Computed values

Cu3GeO5 (space group P2/m, monoclinic) was studied in r²SCAN, where its maximum magnetic moment on an individual atom equals 0.61 μ_B, its volume magnetization μ_0M equals 0.00 T and its energetic preference for ferromagnetism over the lowest-lying alternative ordering equals -48 meV per magnetic atom. Within r²SCAN, Ti2TcO6 (space group Pm, monoclinic) is found to have a maximum magnetic moment on an individual atom of 1.54 μ_B and a volume magnetization μ_0M of 0.00 T. Cr2RuS5 (space group P-1) was studied in r2SCAN+rVV10, where its maximum magnetic moment on an individual atom equals 2.61 μ_B, its volume magnetization μ_0M equals 0.00 T, its Fermi-level spin polarization magnitude equals 0.00 % and its energetic preference for ferromagnetism over the lowest-lying alternative ordering equals -18 meV per magnetic atom. Within r2SCAN+U+rVV10, dirubidium manganese tetrachloride (Rb2MnCl4) (space group I4/mmm, tetragonal) is found to have a maximum magnetic moment on an individual atom of 4.45 μ_B, a volume magnetization μ_0M of 0.00 T and an energetic preference for ferromagnetism over the lowest-lying alternative ordering of -33 meV per magnetic atom. Experimentally, Rb2MnCl4 (I4/mmm) has an ordered moment of 4.4 μB (tetragonal, for Mn, 4.2 K). TiSi2O5 (space group P1, triclinic) was studied in r²SCAN (remark: the magnetic order is undecided), where its maximum magnetic moment on an individual atom equals 0.67 μ_B, its volume magnetization μ_0M equals 0.11 T, its Fermi-level spin polarization magnitude equals 100 % and its energetic preference for ferromagnetism over the lowest-lying alternative ordering equals 0.0 meV per magnetic atom. Within r2SCAN+rVV10, KNiC13NF4 (space group P1, triclinic) (remark: the magnetic order is undecided) is found to have a maximum magnetic moment on an individual atom of 1.72 μ_B, a volume magnetization μ_0M of 0.10 T and an energetic preference for ferromagnetism over the lowest-lying alternative ordering of 0.0 meV per magnetic atom. Within r²SCAN, Sr4CaSi2 (space group Pmc21) (remark: the magnetic order is undecided) is found to have a maximum magnetic moment on an individual atom of 0.15 μ_B, a volume magnetization μ_0M of 0.02 T and a Fermi-level spin polarization magnitude of 48 %. Within r²SCAN, MnCoGa2 (space group P4/mmm, tetragonal) is found to have a maximum magnetic moment on an individual atom of 3.32 μ_B, a volume magnetization μ_0M of 0.59 T, a Fermi-level spin polarization magnitude of 14 % and an energetic preference for ferromagnetism over the lowest-lying alternative ordering of 27 meV per magnetic atom. In experiments on MnCoGa2 (Fm-3m), the saturation moment per atom is 0.335 μB (5 K, magnetometry). NiCo2SnO6 (space group C2/m, monoclinic) was studied in r2SCAN+U+rVV10, where its maximum magnetic moment on an individual atom equals 2.71 μ_B, its volume magnetization μ_0M equals 0.00 T and its energetic preference for ferromagnetism over the lowest-lying alternative ordering equals -185 meV per magnetic atom. Within r2SCAN+rVV10, AgCuFe2Te4 (space group I-4) is found to have a maximum magnetic moment on an individual atom of 3.40 μ_B, a volume magnetization μ_0M of 0.00 T and an energetic preference for ferromagnetism over the lowest-lying alternative ordering of -318 meV per magnetic atom. Ta2NiO4Se2 (space group Pm, monoclinic) was studied in r2SCAN+rVV10, where its maximum magnetic moment on an individual atom equals 0.98 μ_B, its volume magnetization μ_0M equals 0.01 T and its Fermi-level spin polarization magnitude equals 14 %. Within r2SCAN+U+rVV10, Fe3O(HPO4)2(OH)3 (space group Cm) (remark: the magnetic order is undecided) is found to have a maximum magnetic moment on an individual atom of 3.93 μ_B, a volume magnetization μ_0M of 0.23 T and an energetic preference for ferromagnetism over the lowest-lying alternative ordering of -116 meV per magnetic atom.